DFT results

* cubic LuIn3 (Pm-3m), (001)-plane biaxial strain: -1.2%: PBE+D3 atomic volume 23.5 Å³/atom [experiment: unstrained LuIn3 (Pm-3m): volume = 23.59 Å³/atom (diffraction)]